r2SCAN meta-GGA run on cubic Gd2Ge2O7 (space group No. 227) finished: bulk modulus B = 210 GPa
r2SCAN+rVV10 run on rhombohedral Na3BiSe3 (space group No. 161) finished: bulk modulus B = 27 GPa
r2SCAN+U run on GaVO3 (space group P-1) finished: E_form = -2.4 eV per atom
r2SCAN meta-GGA run on orthorhombic Li5GeP3 (space group No. 44) finished: theoretical smallest direct band-gap energy Eg,dir = 0.47 eV
Boltzmann equation in r2SCAN run on MgO, temperature: 300, grain: 20 finished: Tr(κL)/3 at 300 K from DFT (r2SCAN) and the Boltzmann transport equation = 58.26 W/mK, lowest principal lattice thermal conductivity at 300 K from the phonon Boltzmann equation with r2SCAN force constants = 58.26 W/mK, anisotropy factor κ_lat(max)/κ_lat(min) at T = 300 K from the BTE with the r2SCAN meta-GGA = 1.00, mean relative phonon linewidth at 300 K (BTE, r2SCAN) = 0.72 %, fractional contribution of intermode tunnelling to κph at T = 300 K from the phonon Boltzmann equation in r2SCAN = 0.40 %, r2SCAN orientationally averaged lattice thermal conductivity κ_lat for 20 nm grains at 300 K = 20.0 W/mK [experimental value: thermal conductivity = 38 W/(m K) (ceramic, 298 K)]
the Boltzmann equation for a metal (r2SCAN, scaled by Ziman's formula, with PBEsol's spin-orbit correction) run on tetragonal Rh2Te (space group No. 139), spin-orbit: if heavy finished: r2SCAN Ziman electron-phonon resistivity at 77 K, SOC-corrected where applicable = 2.60 μΩ-cm
HSE06 with independent particles run on cubic LiIn2MoF6 (space group No. 225), wavelength: 193 finished: α_HSE06(193 nm) = 60.42 per μm, ε∞ (HSE06-IPA) = 3.51, Vd (HSE06 bands) = 19.2
r2SCAN meta-GGA run on orthorhombic HfTi2O6 (space group No. 60) finished: bulk modulus B = 174 GPa
r2SCAN meta-GGA run on orthorhombic Lu2Rh3Al9 (space group No. 63) finished: Fermi velocity vF = 4.82 10⁵ m/s
r2SCAN+rVV10 run on trigonal CuSi2P3 (space group No. 144) finished: hole effective mass in the heaviest direction = 1.26 m_0, separation ΔE between the top valence band and the next lower band at the hole band edge = 0.43 eV, minimum splitting between the top two valence bands near the VBM = 0.34 eV, energy separation between the VBM and the opposite-spin valence band edge = 0.00 eV
r2SCAN meta-GGA run on monoclinic CuAuSiTe3 (space group No. 4), temperature: 300 finished: r2SCAN Boltzmann-transport lattice thermal conductivity κl along the best-conducting direction at 300 K = 0.57 W/mK, lattice contribution to the thermal conductivity at 300 K (directional average, single isotope per element, r2SCAN + BTE) = 0.52 W/mK, Γ_4ph/Γ_total of heat-carrying phonons at 300 K (r2SCAN, BTE) = 25.7 %, phonon mean free path at 50% cumulative lattice thermal conductivity at 300 K (BTE, r2SCAN) = 42.0 nm, lattice thermal conductivity along the a axis at 300 K from the Boltzmann transport equation with r2SCAN = 0.46 W/mK, BTE-calculated b-direction phonon thermal conductivity κph at 300 K in r2SCAN = 0.57 W/mK
r2SCAN+U run on trigonal CsCoMn2O6 (space group No. 162) (remark: the magnetic order is undecided) finished: largest local moment = 2.67 Bohr magnetons, magnetization = 0.47 T, E(lowest non-FM order) − E(FM) = 0.0 meV per magnetic atom
DFT (PBEsol) run on cubic Y6Al2O (space group No. 225) finished: crystal density = 4.74 g/cc, energy relative to competing phases = 60 meV atom⁻¹, density of states at the Fermi energy = 0.63 per eV per atom
first-order quasi-harmonic phonons in HSE06 (with r2SCAN's k-mesh correction) run on orthorhombic LiTi2N3 (space group No. 71) finished: mean atomic volume at 300 K from the HSE06 hybrid functional with lattice vibrations included = 9.32 Å³/atom, fraction of the positive contribution to thermal expansion canceled by modes with negative Grüneisen parameters at 300 K (HSE06) = 0.00 %
r2SCAN with the coupling to phonons run on hexagonal Ti2SiC (space group No. 194) finished: linear specific heat coefficient at the r2SCAN level = 4.97 mJ/(mol K²)
r2SCAN meta-GGA run on rhombohedral Cu3Mg2SbO6 (space group No. 167) finished: shear modulus G = 55 GPa, E = 144 GPa
r2SCANh run on cubic π-SnS, NSP calculation finished: theoretical smallest direct band-gap energy Eg,dir = 2.16 eV, crystal density = 4.78 g/cc [experimental value: SnS (Pnma): density = 5.08 g/cm³ (288 to 298 K); SnS (cubic pi phase, 64-atom cell, P213): band gap = 1.7 eV (film, UV-Vis-NIR diffuse transflectance)]
r2SCAN, for the best-conducting or the mean polarisation run on AuHgIn (space group R-3m) finished: lowest plasmon energy for the electric field along the most conductive direction or averaged over directions = 8.47 eV
r2SCAN+rVV10 with independent particles and HSE06's gap run on Zn4Sn2SeS3Cl8 (space group Pm) finished: polarization anisotropy of the absorption onset = 0.90 eV, ε∞ (IPA) = 4.43, theoretical maximum solar cell efficiency for a film 500 nm thick = 7.0 %, linear absorption coefficient at a wavelength of 589 nm = 0.00 per μm
r2SCAN meta-GGA run on CaNb2O4 (space group Pbcm) finished: shear modulus G = 74 GPa, E = 193 GPa
r2SCAN meta-GGA run on monoclinic Mn3FeNi6 (space group No. 8) finished: shear modulus G = 89.4 GPa, E = 228 GPa
r2SCANh run on NdNbO4 (space group P2/c) finished: ε∞ = 4.34, min. optical phonon freq. (Γ point) = 119 1/cm, maximum phonon frequency ω_max at Γ (with NAC) = 850 1/cm
Meep, on r2SCAN+rVV10 with the gap of HSE06 run on tetragonal Li2PbSiTe4 (space group No. 121) finished: ER of the wire-grid polarizer (WGP) at 248 nm = 32.9 dB, TM transmittance of the wire-grid polarizer at 248 nm = 44 %
r2SCAN meta-GGA run on orthorhombic Ac2BeO4 (space group No. 62) finished: E_form = -3.4 eV per atom